We ran DFT (PBEsol) on MgZnPbSnS4 (P2/m) and found that its B0 is 72 GPa.
When Al4AsP3 (Pmm2, #25) is calculated with MACE-MPA-0 (machine-learned potential), the VRH shear modulus G is 42.84 GPa, the VRH-averaged elastic modulus E is 111.6 GPa, the Poisson's ratio (Voigt–Reuss–Hill average) is 0.303, the estimated Vickers hardness (empirical correlation) is 6.469 GPa, the longitudinal sound speed in the polycrystalline material is 7.502 km s⁻¹ and the polycrystalline shear wave velocity is 3.991 km s⁻¹.
We ran HSE06 hybrid DFT on Mg2CdZnSe4 (Cm) and found that its cell volume per atom is 26.2 Å^3/atom.
When Ba2Au4ZnGaIn2 (C222, #21) is calculated with r2SCAN meta-GGA, the E_form is -0.59 eV per atom.
We ran DFT (PBEsol) on AlGaTe3 (Cc, #9) and found that its average bond length from Al to its 4 closest atoms is 2.638 Å and its average bond length from Ga to its 4 closest atoms is 2.641 Å.
Experiment gives unstrained MgO (Fm-3m) a volume of 9.34 Å³/atom (296 K, diffraction). When MgO (Fm-3m) (+0.75% uniaxial strain along [111]) is calculated with DFT (PBEsol), the cell volume per atom is 9.4 Å^3/atom.
We ran r2SCAN meta-GGA on LiGeNO (Pmmn) and found that its wavenumber of the lowest-lying optical phonon at the Brillouin zone centre (negative if imaginary) is 191.0 cm-1, its average ε∞ is 4.758 and its zero-frequency electronic refractive index (directional average) is 2.181.
We ran DFT (PBEsol) on Pd5In (P-62m, #189) and found that its E_form is -0.31 eV per atom.
When SbP3S2Se4 (Cm) is calculated with rVV10, the calculated band gap is 0.20 eV.
When Sr2TaNO3 (Cmcm, #63) (-2.4% biaxial strain in the (010) plane) is calculated with r2SCAN meta-GGA, the wavenumber of the lowest-lying optical phonon at the Brillouin zone centre (negative if imaginary) is -36.81 cm-1.
We ran r2SCAN meta-GGA on Sr2MgBN3 (P4/mmm, #123) and found that its cell volume per atom is 15.9 Å^3/atom.
When ScInSe2 (P63/mmc) (+1% biaxial strain in the (0001) plane) is calculated with PET-OMat-S (machine-learned potential) (remark: without LO-TO splitting), the top zone-centre optical mode is 271 cm-1.
When Mo2Ru3Ag3 (Amm2) is calculated with r2SCAN meta-GGA, the electron-phonon coupling strength λ is 0.611 and the electron mean free path at 300 K is 2.503 nm.
When YNiCu (P-6m2) is calculated with MACE-MPA-0 (machine-learned potential), the VRH shear modulus G is 27.04 GPa, the VRH-averaged elastic modulus E is 73.19 GPa, the elastic modulus C11 is 131.8 GPa, the elastic modulus C12 is 90.93 GPa, the elastic modulus C13 is 58.47 GPa and the elastic modulus C33 is 95.83 GPa.
When MgCu2SiS2TeSe (P1, #1) is calculated with DFT (PBEsol) (remark: doubtful), the orientationally averaged effective hole mass (harmonic average) is 0.472 m₀.
We ran DFT (PBEsol) on SnCuS2 (Pmna, #53) and found that its wavenumber of the lowest-lying optical phonon at the Brillouin zone centre (negative if imaginary) is -89.27 cm-1.
When AlBN2 (P3m1, #156) (+0.5% biaxial strain in the (0001) plane) is calculated with PET-MAD-S 1.6 (machine-learned potential), the cell volume per atom is 8.3 Å^3/atom.
When SrCaF4 (R-3m, #166) is calculated with PBEsol+D3, the E_form is -4.18 eV per atom.
We ran r2SCAN meta-GGA on Ga2S2Te (I4_1md, #109) and found that its length of lattice vector a is 7.139 Å, its unit cell dimension c is 10.23 Å, its mass density is 4.220 g/cm3 and its average nearest-neighbor distance ⟨dNN⟩ is 2.350 Å.
When LaNiO2 (P4/mmm) (-1.6% biaxial strain in the (001) plane) is calculated with LDA+U (remark: doubtful), the net magnetization is 0.22 μB per atom.
We ran DFT (PBEsol) on YAgS2 (P3m1) and found that its CBM effective mass is 0.85 m₀.
When AuI (Cmme, #67) is calculated with rVV10, the calculated smallest direct gap is 1.677 eV.
When NaBiF4 (I4_1/amd, #141) (on the lattice of AgBiF4) is calculated with HSE12s, the calculated smallest direct gap is 6.419 eV.
We ran DFT (PBEsol) on Na2AcYTe3S (Pm, #6) and found that its static k value is 15.5.